First-principles data

We ran DFT (r2SCAN) on a tin substitutional on aluminum (site 3 of 4) in Al2AsN in Cm (substitution level 1/16) and found that its cell parameter a is 13.00 angstrom, its cell parameter along the b axis is 3.558 angstrom, its lattice parameter c is 6.187 angstrom, its avg. dopant–NN distance is 2.144 angstrom and its atomic volume change ΔΩ/Ω0 is 2.281 %.
When AuCuSn2 in P3m1 is calculated with DFT (PBEsol), the cell parameter a is 4.225 angstrom and the lattice parameter c is 15.80 angstrom.
We ran DFT (PBEsol) on copper chromium disulfide in R3m and found that its cell parameter a is 3.461 angstrom, its lattice parameter c is 18.11 angstrom, its theoretical density is 4.764 g/cm^3, its avg. NN distance rNN is 2.257 angstrom and its shortest interatomic contact is 2.176 angstrom. As measured, CuCrS2 (R3m) has a = 3.481, c = 18.697 Å (300 K, diffraction).
We ran DFT (PBE) on MnP-type palladium monosilicide in Pnma and found that its cell parameter a is 5.621 angstrom, its cell parameter along the b axis is 3.465 angstrom, its lattice parameter c is 6.200 angstrom, its theoretical density is 7.397 g/cm^3, its avg. NN distance rNN is 2.459 angstrom and its shortest interatomic contact is 2.459 angstrom. Experiment gives it a = 5.599, b = 3.381, c = 6.133 Å (diffraction, on the paper's own axes) and a density of 7.693 g/cm³ (MnP type, X-ray density).
When a titanium substitutional on zirconium in cesium zirconium iodide in Fm-3m (substitution level 1/4) is calculated with DFT (r2SCAN), the cell parameter a is 11.78 angstrom, the ⟨d⟩ from the doped site to its 6 NNs is 2.770 angstrom and the atomic volume change ΔΩ/Ω0 is -1.156 %.
When NbMoN2 in P-6m2 is calculated with DFT (PBEsol), the cell parameter a is 2.933 angstrom, the lattice parameter c is 5.445 angstrom, the theoretical density is 8.880 g/cm^3, the avg. NN distance rNN is 2.165 angstrom and the shortest interatomic contact is 2.157 angstrom.
When Sb2SeSTe in P2/m is calculated with PBE+D3(BJ), the cell parameter a is 7.028 angstrom, the cell parameter along the b axis is 4.063 angstrom, the lattice parameter c is 9.760 angstrom, the theoretical density is 5.909 g/cm^3, the avg. NN distance rNN is 2.797 angstrom and the cell angle beta (conventional cell) is 103.5 degrees.
When K4Ta2Sb2O11N in P4mm (middle impurity pair) is calculated with DFT (PBEsol), the cell parameter a is 7.968 angstrom, the lattice parameter c is 8.028 angstrom and the closest separation of the N atom pair is 3.966 angstrom.
When Ta2Nb4AsP5 in Imm2 is calculated with DFT (r2SCAN), the cell parameter a is 3.345 angstrom, the cell parameter along the b axis is 3.355 angstrom and the lattice parameter c is 34.55 angstrom.
We ran DFT (PBE) on Al4P2S3 in P-6m2 and found that its cell parameter a is 7.542 angstrom, its lattice parameter c is 3.485 angstrom, its theoretical density is 2.573 g/cm^3, its avg. NN distance rNN is 2.408 angstrom and its shortest interatomic contact is 2.367 angstrom.
When a (0001) film of cobalt (approximately 8 Å thick) is calculated with DFT (PBEsol), the cell parameter a is 2.464 angstrom, the avg. NN distance rNN is 2.382 angstrom and the thickness t measured between outermost atomic centres is 5.855 angstrom.
When PdSbSe in P213 is calculated with DFT (r2SCAN), the cell parameter a is 6.389 angstrom, the theoretical density is 7.824 g/cm^3, the avg. NN distance rNN is 2.652 angstrom and the mean Se–neighbor distance (4 nearest neighbors) is 2.653 angstrom. When PdSbSe (P213) is measured, a = 6.318 Å (diffraction) and the density is 8.09 g/cm³ (milotaite, calculated from X-ray cell).
We ran DFT (PBEsol) on a copper substitutional on zinc in YPtZn in I4mm (with 11.1% copper) and found that its cell parameter a is 3.524 angstrom, its lattice parameter c is 8.947 angstrom, its ⟨d⟩ from the doped site to its 14 NNs is 3.101 angstrom and its atomic volume change ΔΩ/Ω0 is -0.494 %.
We ran DFT (PBEsol) on CdInAlO4 in R3m and found that its cell parameter a is 3.313 angstrom, its lattice parameter c is 26.96 angstrom, its theoretical density is 6.185 g/cm^3, its avg. NN distance rNN is 1.995 angstrom and its shortest interatomic contact is 1.845 angstrom.
When an aluminum substitutional on indium in Sc3InN4 in C2/m (substitution level 1/4) is calculated with DFT (r2SCAN), the cell parameter a is 20.93 angstrom, the cell parameter along the b axis is 3.196 angstrom, the lattice parameter c is 5.537 angstrom, the ⟨d⟩ from the doped site to its 6 NNs is 2.165 angstrom and the atomic volume change ΔΩ/Ω0 is -2.245 %.
When MgZn3O4 in R-3m is calculated with DFT (PBE), the cell parameter a is 3.051 angstrom and the lattice parameter c is 29.82 angstrom.